Compound; Space group; Case; Functional; Remark; Result; observed
orthorhombic CoFeNi₃; Cmcm; -; PET-OMat-S (machine-learned potential); -; volume 11.0 Å3/atom; -
hexagonal AsBa₂BiLi₂; P6̄m2; -; PET-OMAD-S (machine-learned potential); -; volume 29.3 Å3/atom; -
hexagonal Ag₃As₂Ca₃Sb; P6̄2m; -; r2SCAN meta-GGA; -; "G_VRH 38.04 GPa; E_Hill 95.15 GPa; elastic modulus C11 107.8 GPa; elastic modulus C12 33.50 GPa; elastic modulus C13 42.92 GPa; elastic modulus C33 119.9 GPa"; -
rhombohedral Mg₅Se₃Te₄Zn₂; R3m; -; r2SCAN meta-GGA; -; conduction-band effective mass 0.17 m_e; -
Nb3Si2; P4/mbm; at 5 GPa; r2SCAN meta-GGA; doubtful: the average over energy may be far from the value at the Fermi level itself, and can even change the other way; D(E) averaged from about 0.2 eV below to about 0.2 eV above EF 0.633 states/eV per atom; -
orthorhombic BaNiSn₂; Cmcm; -; r2SCAN meta-GGA; -; "D(E) averaged from about 0.2 eV below to about 0.2 eV above EF 0.573 states/eV per atom; G_VRH 32.26 GPa; E_Hill 81.73 GPa; ν_VRH 0.267; longitudinal sound velocity vl (polycrystalline) 3.845 km s⁻¹; polycrystalline transverse sound velocity 2.169 km s⁻¹"; -
Mn6C; P-31m; -; DFT (PBEsol); -; "density 8.305 g/cm^3; average nearest-neighbor distance 1.863 Å; lattice parameter a 4.413 Å; lattice constant c 4.050 Å; first-shell ⟨d⟩ at the Mn site 1.863 Å"; -
orthorhombic AgCdCuSe₂SiTe₂; Ama2; -; HSE06 hybrid DFT; -; "density 5.572 g/cm^3; average nearest-neighbor distance 2.478 Å; lattice parameter a 8.441 Å; unit-cell parameter b 8.665 Å; lattice constant c 11.82 Å"; -
tetragonal germanium diselenide; I4̄2d; under 8 GPa pressure; PET-MAD-S 1.6 (machine-learned potential); -; volume 22.1 Å3/atom; -
monoclinic AgAu₃Sb; C2/c; -; DFT (PBEsol); -; "density 14.84 g/cm^3; average nearest-neighbor distance 2.911 Å; lattice parameter a 5.085 Å; unit-cell parameter b 14.99 Å; lattice constant c 5.057 Å; lattice angle β of the conventional cell 107.7 °"; -
rhombohedral BiCsHgNa; R3m; -; BEEF-vdW; -; "D(E) averaged from about 0.2 eV below to about 0.2 eV above EF 1.066 states/eV per atom; average electron speed at the Fermi level 1.892 10⁵ m/s"; -
tetragonal Ba₂IrO₄; I4/mmm; -; r2SCAN meta-GGA; -; elastic Debye temperature θD 347.5 K; -
monoclinic AlAs₈Ga₄In₃; Pm; (010) plane strained biaxially by -1%; r2SCAN meta-GGA; -; volume 24.5 Å3/atom; -
cubic strontium sulfide; Pm3̄m; -; SOGGA11-X; -; calculated E_gap 4.43 eV; SrS (Fm-3m): band gap 4.1 eV (298 K)
triclinic C₃₄H₄₂N₆NiS₄; P1̄; under 2 GPa pressure; r²SCANh; -; calculated E_gap 1.10 eV; -
rhombohedral CrFTe₂; R3̄m; -; DFT (PBEsol); -; volume 24.7 Å3/atom; -
Sc4PbAsTe2; P2/m; -; OFR2; -; volume 23.9 Å3/atom; -
hexagonal Co₅Y; P6/mmm; applied [112̄0]–[11̄00] shear of +1.5%; DFT (PBEsol); -; "average nearest-neighbor distance 2.454 Å; d_min(Co–first shell) 2.381 Å; maximum distance from Co to its first-shell neighbors 2.430 Å"; -
rhombohedral Al₃O₇Sb; R3m; using the Al₃PO₇ cell parameters; rSCAN; -; calculated E_gap 2.41 eV; -
hexagonal RbSe₄TlY₂; P6̄m2; biaxially strained by +2% in the (112̄0) plane, cell otherwise fixed; HSE06 hybrid DFT; doubtful; conduction-band effective mass 0.95 m_e; -
tetragonal Cu₁₄MnSn; P4/mmm; -; MACE-MPA-0 (machine-learned potential); -; ΔEf 0.04 eV per atom; -
orthorhombic Bi₄S₂SeTe₃; Imm2; -; BEEF-vdW; -; ΔEf -0.06 eV per atom; -
rhombohedral AsBiPd₆; R3̄m; +0.75% strain applied along the [0001] axis; MACE-MPA-0 (machine-learned potential); -; "E(ε) − E(0) 0.418 meV/atom; uniaxial stress (+ tensile, − compressive) 1.042 GPa"; -
monoclinic Ag₂HgSe₃SiTe; Cm; (010) plane strained biaxially by -1.5%; r2SCAN meta-GGA; -; "E(ε) − E(0) 2.752 meV/atom; mean in-plane normal stress in the tension-positive convention -1.056 GPa"; -
AgGaP2Se6; P-31c; -0.5% biaxial strain in the (0001) plane; HSE06+D3; -; "lattice parameter a 6.339 Å; lattice constant c 13.68 Å; density 4.974 g/cm^3; average nearest-neighbor distance 2.297 Å; d_min(Se–first shell) 2.187 Å; maximum distance from Se to its first-shell neighbors 2.187 Å"; "unstrained AgGaP2Se6 (P-31c): a = 6.375, c = 13.32 Å (diffraction); unstrained AgGaP2Se6 (β, trigonal): density 5.05 g/cm³ (calculated from lattice parameters, X-ray density)"
trigonal CdCl₆CsY; P312; -; PET-OMAD-S (machine-learned potential); -; ΔEf -1.90 eV per atom; -
monoclinic NdOSi; C2/m; -; r2SCAN meta-GGA; not the ground state; volume 18.8 Å3/atom; -
monoclinic BrCl₃Ta; C2/m; -; SCAN; -; conduction-band effective mass 2.18 m_e; -
A15 PdV₃; -; applied [001]–[110] shear of +1.12%; DFT (PBEsol); -; "D(E) averaged from about 0.2 eV below to about 0.2 eV above EF 1.606 states/eV per atom; E(ε) − E(0) 0.333 meV/atom; shearing stress (τ) 0.742 GPa"; -
orthorhombic GaIn₅Sb₆; C222; -; PET-MAD-S 1.6 (machine-learned potential); -; volume 33.9 Å3/atom; -
zircon gadolinium vanadate; -; -2.4% strain along [001], no Poisson relaxation; r2SCAN meta-GGA; -; calculated E_gap 3.35 eV; -
SrAlGeH; P3m1; +2% biaxial strain in the (10-10) plane, other dimensions held; SevenNet-0 (machine-learned potential); without LO-TO splitting; top zone-centre optical mode 979 cm⁻¹; unstrained SrAlGeH (P3m1): highest zone-centre phonon 1250 cm⁻¹ (powder, infrared and inelastic neutron scattering)